{"compound": "Sn2Pb3Si3", "space_group": "Cmm2", "method": "PBEsol+D3(BJ)", "density of states within about 0.2 eV of the Fermi level [states/eV per atom]": 0.171}
{"compound": "NbWRuC", "space_group": "P-6m2", "method": "SCAN", "energy of formation [eV/atom]": -0.15}
{"compound": "scandium(III) phosphate", "space_group": "No. 65", "method": "HSE06", "calculated smallest direct gap [eV]": 3.075}
{"compound": "MnRuAuAl", "space_group": "F-43m", "method": "mBEEF", "density of states within about 0.2 eV of the Fermi level [states/eV per atom]": 0.449, "mean Fermi velocity [10⁵ m/s]": 4.568, "spin polarisation near the Fermi level [%]": 2.28, "largest spin moment on one atom [μB]": 3.953}
{"compound": "CuNiSb2", "space_group": "No. 164", "system": "biaxial ε_∥ = -1%, (11-20) plane", "method": "HSE06", "volume [Å³/atom]": 18.1, "observed": "unstrained CuNiSb2 (P-3m1): volume 18.26 Å³/atom (diffraction)"}
{"compound": "GaRh2Zn", "space_group": "No. 225", "method": "AM05", "lowest optical phonon at the zone centre (negative if imaginary) [cm⁻¹]": 190.3}
{"compound": "ε-elemental iron", "method": "vdW-DF3-opt1", "density of states within about 0.2 eV of the Fermi level [states/eV per atom]": 1.174, "mean Fermi velocity [10⁵ m/s]": 3.722}
{"compound": "Au3W2Zn", "space_group": "No. 123", "method": "PBEsol", "bulk modulus [GPa]": 213}
{"compound": "Co5NbTi4", "space_group": "No. 123", "method": "r2SCAN", "net moment [μB/atom]": 0.55}
{"compound": "CuRuSnZn", "space_group": "No. 216", "method": "r2SCAN", "density [g/cm³]": 9.748, "mean distance to the nearest neighbour [Å]": 2.682, "lattice constant a [Å]": 6.194, "mean distance from the Cu site to its 8 nearest neighbours [Å]": 2.682}
{"compound": "Cl4F2GeK2", "space_group": "No. 139", "method": "LDA", "remark": "doubtful: it includes the strain energy of another functional's geometry", "energy of formation [eV/atom]": -2.00}
{"compound": "Ba3Lu4O9", "space_group": "R32", "system": "+2% biaxial strain in the (0001) plane, other dimensions held", "method": "PBEsol", "remark": "doubtful: two programs disagree under PBEsol", "energy relative to the unstrained cell [meV/atom]": 11.11}
{"compound": "AgCaPd", "space_group": "No. 74", "method": "PBEsol", "volume [Å³/atom]": 19.6}
{"compound": "La2Ni2SiAs", "space_group": "P-6m2", "method": "r2SCAN", "volume [Å³/atom]": 20.6}
{"compound": "ScZr3", "space_group": "No. 187", "method": "r2SCAN", "volume [Å³/atom]": 23.7}
{"compound": "AgCu2PS4", "space_group": "No. 31", "system": "biaxial ε_∥ = -1.6%, (001) plane", "method": "r2SCAN", "energy relative to the unstrained cell [meV/atom]": 4.071, "mean in-plane stress, positive in tension [GPa]": -2.220}
{"compound": "GeHg3O4", "space_group": "No. 1", "method": "HSE06+D3(BJ)", "lowest optical phonon at the zone centre (negative if imaginary) [cm⁻¹]": 43.73}
{"compound": "bismuth sulphide", "space_group": "No. 167", "method": "HSE06", "calculated smallest direct gap [eV]": 2.026, "observed": "Bi2S3 (Pnma): smallest direct gap 1.7 eV (electrodeposited film)"}
{"compound": "AsBiO6Sr", "space_group": "No. 149", "system": "biaxial ε_∥ = +1.2%, (0001) plane", "method": "PET-OMAD-S (machine-learned potential)", "volume [Å³/atom]": 14.5}
{"compound": "Ba4Ca4GaSn3", "space_group": "No. 1", "method": "PET-OMAD-S (machine-learned potential)", "transverse speed of sound in a polycrystal [km/s]": 1.801, "elastic Debye temperature [K]": 179.1}
{"compound": "MnIr2", "space_group": "Cmmm", "system": "+3.6% uniaxial strain along [010]", "method": "BEEF-vdW", "density of states within about 0.2 eV of the Fermi level [states/eV per atom]": 1.016, "spin polarisation near the Fermi level [%]": 54.88, "largest spin moment on one atom [μB]": 2.978, "energy relative to the unstrained cell [meV/atom]": 15.76, "uniaxial stress, positive in tension [GPa]": 10.06}
{"compound": "HfSnS2Te2", "space_group": "P3m1", "method": "rev-vdW-DF2", "volume [Å³/atom]": 27.7}
{"compound": "AsK2Li4Sb", "space_group": "No. 25", "method": "BLYP", "mean electron mass [m_e]": 0.23}
{"compound": "Al2CHf4N", "space_group": "No. 164", "method": "PBEsol", "lowest optical phonon at the zone centre (negative if imaginary) [cm⁻¹]": 56.36, "resistivity from phonons at 300 K (in the basal plane) [μΩ cm]": 21.94, "resistivity from phonons at 300 K (along c) [μΩ cm]": 28.27, "electron-phonon coupling constant λ": 0.318, "electrons' mean free path at 300 K [nm]": 8.392}